DFT results

When the (100) face of orthorhombic copper gallium sulfide (CuGaS2) (Pmn21) (t_film = 5.7 Å) is calculated with PW91 (remark: doubtful: it includes the strain energy of another functional's geometry), the surface energy σ is 0.38 J/m^2.
When a two-dimensional (2D) nanosheet of β-gallium selenide (P63/mmc) (layer number N = 1) is calculated with revPBE+D3, the calculated minimum direct energy gap is 2.398 eV. Experimentally, bulk GaSe (P63/mmc) has a smallest direct gap of 1.97 eV (powder, diffuse reflectance).
When the (11-20) face of trigonal ordered Ga0.5Al0.5P (P3m1) (t_film = 5.8 Å) is calculated with PBE+D3(BJ), the E_vac − E_CBM is 4.56 eV.
We ran DFT-PBEsol on the point defect V_Ga^{×} (site 2 of 3) in orthorhombic Ga5Al2Sb7 (Imm2) (calculated in a cell of 28 atoms) and found that its calculated HOMO-LUMO gap is 0.000 eV.